Simulation summary

[PET-MAD-S 1.6 (machine-learned potential)] B₄As₃N (P4̄3m, #215): average κ_L at 300 K = 72.49 W/m-K, orientation-averaged phonon thermal conductivity at 300 K for isotopically pure material = 73.86 W/m-K
[PET-OMat-S (machine-learned potential)] zinc blende ZnSe (F4̄3m, #216): average κ_L at 300 K = 15.96 W/m-K, orientation-averaged phonon thermal conductivity at 300 K for isotopically pure material = 16.79 W/m-K [observed: thermal conductivity = 19 W/(m K) (300 K)]
[PET-OMat-S (machine-learned potential)] Al₂InPAs₂ (I4̄m2, #119) (remark: doubtful): average κ_L at 300 K = 17.46 W/m-K, κ_L (⊥ c, 300 K) = 20.41 W/m-K, orientation-averaged phonon thermal conductivity at 300 K for isotopically pure material = 17.49 W/m-K
[PET-MAD-S 1.6 (machine-learned potential)] cubic BaCl₂, under an applied pressure of 2 GPa: average κ_L at 300 K = 5.182 W/m-K, orientation-averaged phonon thermal conductivity at 300 K for isotopically pure material = 5.255 W/m-K
[PET-MAD-S 1.6 (machine-learned potential)] cubic BN: average κ_L at 300 K = 859.3 W/m-K, orientation-averaged phonon thermal conductivity at 300 K for isotopically pure material = 1674 W/m-K [observed: thermal conductivity = 6 W/(cm K) (cubic, 300 K)]
[PET-MAD-S 1.6 (machine-learned potential)] 2H-SiC, strained +1.5% in shear between [0001] and [112̄0]: average κ_L at 300 K = 466.1 W/m-K, κ_L (⊥ c, 300 K) = 487.6 W/m-K, c-axis κ_lat at 300 K = 423.0 W/m-K, orientation-averaged phonon thermal conductivity at 300 K for isotopically pure material = 511.3 W/m-K [observed: unstrained SiC (4H, P63mc): thermal conductivity = 345 W/(m K) (single crystal, along c, 300 K, semi-insulating); unstrained SiC (phase not stated): thermal conductivity = 4.9 W/(cm K) (300 K); unstrained SiC (α, P63mc): thermal conductivity = 490 W/(m K) (in the basal plane)]
[PET-MAD-S 1.6 (machine-learned potential)] diamond (C), biaxially strained by +1% in the (001) plane: average κ_L at 300 K = 2069 W/m-K, κ_L (⊥ c, 300 K) = 2077 W/m-K, c-axis κ_lat at 300 K = 2054 W/m-K, orientation-averaged phonon thermal conductivity at 300 K for isotopically pure material = 2891 W/m-K [observed: unstrained C (diamond, Fd-3m): thermal conductivity = 2000 W/(m K) (type I), thermal conductivity = 2000 W/(m K), thermal conductivity = 2000 W/(m K) (293 K)]
[PET-MAD-S 1.6 (machine-learned potential)] hexagonal La2O3 (P-3m1): average κ_L at 300 K = 3.299 W/m-K, κ_L (⊥ c, 300 K) = 3.526 W/m-K, c-axis κ_lat at 300 K = 2.847 W/m-K, orientation-averaged phonon thermal conductivity at 300 K for isotopically pure material = 3.300 W/m-K
[PET-OMAD-S (machine-learned potential)] TiSiC2 (P3m1), +1% uniaxial strain along [0001]: average κ_L at 300 K = 84.76 W/m-K, κ_L (⊥ c, 300 K) = 101.9 W/m-K, c-axis κ_lat at 300 K = 50.56 W/m-K, orientation-averaged phonon thermal conductivity at 300 K for isotopically pure material = 92.24 W/m-K
[PET-OMAD-S+D3(BJ) (machine-learned potential)] defect chalcopyrite HgAl2Se4 (I-4): average κ_L at 300 K = 1.976 W/m-K, κ_L (⊥ c, 300 K) = 2.031 W/m-K, c-axis κ_lat at 300 K = 1.865 W/m-K, orientation-averaged phonon thermal conductivity at 300 K for isotopically pure material = 1.994 W/m-K